{"compound": "PbZnSeTe", "space_group": "R3m", "method": "PBEsol", "remark": "without LO-TO splitting", "highest zone-center phonon frequency [cm⁻¹]": 204}
{"compound": "thorianite (ThO₂)", "system": "(001) biaxial strain, ε = -1%", "method": "PBEsol", "remark": "without LO-TO splitting", "highest zone-center phonon frequency [cm⁻¹]": 467, "observed": "ThO2 (Fm-3m): highest zone-centre phonon = 466 cm⁻¹ (by Raman spectroscopy, on a single crystal)"}
{"compound": "Ag₂Sc", "space_group": "I4/mmm", "method": "PBEsol", "remark": "without LO-TO splitting", "highest zone-center phonon frequency [cm⁻¹]": 220}
{"compound": "ordered Mg₀.₇₅Zn₀.₂₅O", "space_group": "R3̄m", "system": "uniaxial strain ε = -1% along [112̄0]", "method": "PBE", "remark": "without LO-TO splitting", "highest zone-center phonon frequency [cm⁻¹]": 634}
{"compound": "TaCrC₂", "space_group": "P4/mmm", "method": "PBE", "remark": "without LO-TO splitting", "highest zone-center phonon frequency [cm⁻¹]": 640}
{"compound": "B20 CoGe", "space_group": "P213", "system": "at 4 GPa", "method": "r2SCAN", "remark": "without LO-TO splitting", "highest zone-center phonon frequency [cm⁻¹]": 308}
{"compound": "CuAgI₂", "space_group": "P3m1", "method": "GFN1-xTB (tight binding)", "remark": "without LO-TO splitting", "highest zone-center phonon frequency [cm⁻¹]": 179}
{"compound": "HfAl₂CdO₆", "space_group": "P3̄m1", "system": "(0001) biaxial strain, ε = +3%", "method": "PBE", "remark": "without LO-TO splitting", "highest zone-center phonon frequency [cm⁻¹]": 916}
{"compound": "brucite-type H₂CdO₂", "method": "PBE+D3(BJ)", "remark": "without LO-TO splitting", "highest zone-center phonon frequency [cm⁻¹]": 3684, "observed": "highest zone-centre phonon = 3607 cm⁻¹ (powder, infrared absorption)"}
{"compound": "ordered W₀.₅Mo₀.₅S₁.₅Te₀.₅", "space_group": "P3m1", "system": "(0001) biaxial strain, ε = +3%", "method": "PET-MAD-S 1.6+D3(BJ) (machine-learned potential)", "remark": "without LO-TO splitting", "highest zone-center phonon frequency [cm⁻¹]": 423}
{"compound": "ordered Mg₀.₅Zn₀.₅O", "space_group": "C2/m", "system": "+3% axial strain along [010] at fixed cross-section", "method": "r2SCAN", "remark": "without LO-TO splitting", "highest zone-center phonon frequency [cm⁻¹]": 573}
{"compound": "NbHf₄N₅", "space_group": "R3̄m", "method": "MACE-MPA-0 (machine-learned potential)", "remark": "without LO-TO splitting", "highest zone-center phonon frequency [cm⁻¹]": 467}
{"compound": "BeO", "space_group": "F-43m", "system": "+1.6% biaxial strain in the (111) plane", "method": "PBE", "remark": "without LO-TO splitting", "highest zone-center phonon frequency [cm⁻¹]": 689, "observed": "unstrained BeO (bromellite, P63mc): highest zone-centre phonon = 1097 cm⁻¹ (Raman)"}
{"compound": "SrSnHf2O6", "space_group": "P4/mmm", "method": "SevenNet-l3i5 (machine-learned potential)", "remark": "without LO-TO splitting", "highest zone-center phonon frequency [cm⁻¹]": 729}
{"compound": "Al₂InP₂As", "space_group": "P3m1", "method": "PBE", "remark": "without LO-TO splitting", "highest zone-center phonon frequency [cm⁻¹]": 419}
{"compound": "LuCuBiI", "space_group": "P3m1", "method": "PET-OMat-S+D3(BJ) (machine-learned potential)", "remark": "without LO-TO splitting", "highest zone-center phonon frequency [cm⁻¹]": 165}
{"compound": "YHF2", "space_group": "P4/mmm", "method": "SevenNet-l3i5 (machine-learned potential)", "remark": "without LO-TO splitting", "highest zone-center phonon frequency [cm⁻¹]": 1589}
{"compound": "In2AlAsSb2", "space_group": "Imm2", "system": "-1.5% biaxial strain in the (001) plane", "method": "SevenNet-0 (machine-learned potential)", "remark": "without LO-TO splitting", "highest zone-center phonon frequency [cm⁻¹]": 302}
{"compound": "VSSe", "system": "isolated sheet, both in-plane lattice constants changed by +1%", "method": "PET-OMat-S (machine-learned potential)", "remark": "without LO-TO splitting", "highest zone-center phonon frequency [cm⁻¹]": 373}
{"compound": "wurtzite CuCl", "method": "PET-OMAD-S+D3(BJ) (machine-learned potential)", "remark": "without LO-TO splitting", "highest zone-center phonon frequency [cm⁻¹]": 294, "observed": "CuCl (F-43m): highest zone-centre phonon = 166 cm⁻¹ (4.2 K, inelastic neutron scattering)"}
{"compound": "RbZn2AsSe", "space_group": "I-4m2", "method": "MACE-MPA-0 (machine-learned potential)", "remark": "without LO-TO splitting", "highest zone-center phonon frequency [cm⁻¹]": 192}
{"compound": "ordered Zr₀.₂₅Ti₀.₇₅O₂", "space_group": "Cmmm", "system": "applied [100]–[010] shear of +4.5%", "method": "rigid-ion Morse (force field)", "remark": "without LO-TO splitting", "highest zone-center phonon frequency [cm⁻¹]": 918}
{"compound": "B2 AlPd", "space_group": "Pm3̄m", "method": "MEAM (force field)", "remark": "without LO-TO splitting", "highest zone-center phonon frequency [cm⁻¹]": 258}
{"compound": "HfC", "space_group": "P6₃mc", "system": "(0001) biaxial strain, ε = -1%", "method": "PBE", "remark": "without LO-TO splitting", "highest zone-center phonon frequency [cm⁻¹]": 660}